Simulation summary

SevenNet-0 (machine-learned potential) gives Sc4IrCuAl2 in R-3m (-0.5% biaxial strain in the (0001) plane) an average volume per atom of 18 Å3/atom. PBE gives Pb₂HfNbO₆ in P4/mmm an average volume per atom of 14 Å3/atom. Stillinger-Weber (force field) predicts that ZnHgSTe in R3m has an average volume per atom of 27 Å3/atom. AM05 gives Ru2FeSn in Fm-3m an average volume per atom of 14 Å3/atom. As measured, Ru2FeSn (Fm-3m) has a volume of 14.91 Å³/atom (diffraction). PBEsol gives Sr2HfPbO6 in Fm-3m (at 3 GPa) an average volume per atom of 14 Å3/atom. r²SCAN+rVV10 predicts that α-CoI2 in P-3m1 (remark: not the ground state) has an average volume per atom of 31 Å3/atom. rev-vdW-DF2 gives AuPb₂Sn₂ in Ccc2 ((001) plane strained biaxially by +1%) an average volume per atom of 29 Å3/atom. PBEsol gives MnCoS2 in R-3m (-1% uniaxial strain along [0001]) an average volume per atom of 13 Å3/atom. PET-OMat-S+D3(BJ) (machine-learned potential) predicts that zincblende zinc telluride has an average volume per atom of 28 Å3/atom. In the lab, ZnTe (F-43m) shows a volume of 28.22 Å³/atom (diffraction). PBEsol gives Mg3Zn5O8 in Cm (-1% uniaxial strain along [100]) an average volume per atom of 12 Å3/atom. PBE predicts that ZrVC₂ in R-3m has an average volume per atom of 11 Å3/atom. PBE predicts that SrZn₂Ge₂ in I4/mmm (at 1.5 GPa) has an average volume per atom of 20 Å3/atom. PBE predicts that wurtzite zinc selenide in P6₃mc has an average volume per atom of 24 Å3/atom. In the lab, it shows a volume of 22.39 Å³/atom (diffraction). PBEsol predicts that Mg₂TiGeO₆ in R3 has an average volume per atom of 10 Å3/atom. PET-MAD-S 1.6 (machine-learned potential) predicts that Li2BaSrCl6 in P4/mmm has an average volume per atom of 22 Å3/atom. PET-OMAD-S (machine-learned potential) gives Si5C3Ge2 in I-4m2 (at 3 GPa) an average volume per atom of 14 Å3/atom. PET-OMat-S (machine-learned potential) predicts that In4Al2P3Sb3 in Cm has an average volume per atom of 29 Å3/atom. r²SCAN+rVV10 predicts that AgCrTe₂ in R3m ((0001) plane strained biaxially by +3%) has an average volume per atom of 27 Å3/atom. GFN1-xTB (tight binding) predicts that NaMo₃Se₃ in P6₃/m has an average volume per atom of 19 Å3/atom. PET-OMat-S+D3(BJ) (machine-learned potential) predicts that AsI₃ (arsenic triiodide) in R-3 has an average volume per atom of 36 Å3/atom. When it is measured, the volume is 40.19 Å³/atom (diffraction). rSCAN predicts that NaLaTi₂O₆ (sodium lanthanum titanate) in Fm-3m has an average volume per atom of 12 Å3/atom. GFN1-xTB (tight binding) gives Ti₃NbN₄ in I4/mmm ((110) plane strained biaxially by -0.5%) an average volume per atom of 8 Å3/atom. PET-OMAD-S (machine-learned potential) gives BaTiO₃ (BTO) in Amm2 ((001) plane strained biaxially by +0.5%) an average volume per atom of 13 Å3/atom. Experiment gives unstrained BaTiO3 (Amm2) a volume of 12.87 Å³/atom (diffraction). PBE gives Mg₂Sn₃O₅ in R3m an average volume per atom of 17 Å3/atom.